Calculations on PbMnSBr2 (space group No. 63) (wavelength: 193) with HSE06 with independent particles, at long wavelengths yield a n(0) (HSE06, IPA) of 2.33 and a long-wavelength birefringence in the independent-particle approximation with HSE06 bands of 0.049.
With r2SCAN+rVV10, we obtain for Cs2MgGeTe4 (space group No. 15) a D_calc of 4.43 g/cm3, a decomposition energy (negative if stable) of 18 meV atom⁻¹ and a cohesive energy per atom of 3.05 eV/atom.
Calculations on Bi2SbAsO8 (space group No. 4) with r2SCAN+rVV10 yield a bulk modulus K of 125 GPa.
With r²SCAN, we obtain for PaFeBi intermetallic (space group No. 216) a bulk modulus K of 87 GPa.
Calculations on Si7Se12S2 (space group No. 82) with Meep, on r2SCAN with the gap of HSE06 yield a WGP extinction ratio at 193 nm of 49.7 dB and a wire grid polarizer transmission (193 nm) of 27 %.
With r²SCAN, we obtain for CsVO3 (space group Pbcm) (temperature: 300) a maximum directional lattice thermal conductivity at 300 K from the Boltzmann transport equation with r2SCAN of 1.71 W/m·K, a r2SCAN-BTE orientationally averaged lattice thermal conductivity at 300 K in the isotopically pure limit of 0.94 W/m·K, a 4ph scattering rate Γ_4ph normalised by the total rate for heat-carrying modes at 300 K (BTE with r2SCAN force constants) of 33.0 %, a Λ_50 at 300 K (phonon BTE, r2SCAN) of 2.2 nm, a κ_L along a at 300 K (BTE, r2SCAN) of 0.46 W/m·K and a lattice thermal conductivity along the b axis at 300 K (BTE, r2SCAN) of 0.62 W/m·K.
Calculations on the (211) surface plane of CoNi3H8 (cobalt nickel hydride) (space group No. 221) (no spin) with GGA-PBEsol yield a surface energy σ of 0.93 J m-2.
With HSE06, we obtain for Au3TiTa3O11 (gold titanium tantalum oxide) (space group No. 167) a computed bandgap of 1.81 eV.
With Boltzmann transport at a constant relaxation time (r2SCAN's bands fitted to HSE06's, with spin-orbit coupling), we obtain for Ni3Hf7S14 (space group P-3) (temperature: 300, bands: hse06) a thermopower of the undoped material at 300 K of -334 uV/K.
Calculations on lithium bismuthate (space group No. 148) with r²SCAN yield a formation energy of -1.29 eV/atom.
Calculations on the (10-17) surface of NaAgIn2Se4 (space group R3m) with r2SCAN+rVV10 yield a surface energy σ of 0.37 J m-2.
Calculations on Ta3Ru intermetallic (space group No. 225) with r²SCAN yield a G of 85 GPa and a modulus of elasticity in tension of 229 GPa.
With r²SCAN, we obtain for AgPbZn2O4 (space group I-42m) (remark: the magnetic order is undecided) a net magnetic moment μ of 0.10 Bohr magnetons per atom.
With r2SCAN+rVV10, we obtain for Sr3NdGe4O12 (space group No. 229) a cell volume per atom of 11.3 Å^3/atom.
With r²SCAN, we obtain for the ordered Ge0.75Si0.25O2 (110) surface (space group No. 65) a surface energy σ of 1.21 J m-2.
With r²SCAN, we obtain for ZrTiNb2O6N2 (space group No. 2) an ε_∞ (r2SCAN) of 7.34.
Calculations on Zn(NH2)F (space group No. 107) with r²SCAN yield an ion-clamped dielectric constant of 2.35, a frequency of the lowest-lying optic mode at the zone centre of 44 cm⁻¹, a highest zone-centre phonon wavenumber with the longitudinal-optical (LO) correction of 3548 cm⁻¹ and a mean infrared-active phonon frequency of 64 cm⁻¹.
With r²SCAN, we obtain for the (331) surface plane of KBaBi intermetallic (space group No. 216) a surface energy σ of 0.34 J m-2.
With HSE06, we obtain for CoSc(BO3)2 (space group No. 148) a computed bandgap of 4.07 eV.
With r2SCAN+rVV10, for the best-conducting or the mean polarisation, we obtain for LaCuPO (space group P4/nmm) a lowest plasmon excitation energy (polarization-averaged or polarized along the best-conducting direction) of 1.45 eV.
Calculations on beta-gallium monosulfide with HSE06+D3 yield a computed direct gap E_g^dir of 2.76 eV, a D_calc of 4.05 g/cm3 and a decomposition energy (negative if stable) of -86 meV atom⁻¹. Measurements on it find a smallest direct gap of 3.05 eV and a density of 3.86 g/cm³ (298 K).
Calculations on LiZrSe2 (space group Fd-3m) with r2SCAN, for the best-conducting or the mean polarisation yield a lowest plasmon excitation energy (polarization-averaged or polarized along the best-conducting direction) of 1.53 eV.
With AMSET without the carriers' screening of phonons (r2SCAN's bands fitted to HSE06's, with spin-orbit coupling), we obtain for RaCu2SnTe4 (space group P3121) (temperature: 600, bands: hse06, carriers: electrons, doping: 19) an n-type Seebeck coefficient S (10¹⁹ cm⁻³, 600 K, AMSET) of -401 uV/K, an AMSET power factor at 600 K and optimal electron doping of 10.7 μW/(cm K²), an n-type PF_max at 600 K (AMSET, best axis) of 12.4 μW/(cm K²), an n-type power factor anisotropy at 600 K (AMSET, best-axis peak over worst-axis value at the same doping) of 1.7 and a zT_max (n-type, 600 K, assumed κ_lat) of 0.52.
Calculations on HfZrOsPdSb2 (space group No. 25) with Meep, on r2SCAN with the gap of HSE06 yield a WGP extinction ratio at 365 nm of 51.3 dB and a wire grid polarizer transmission (365 nm) of 59 %.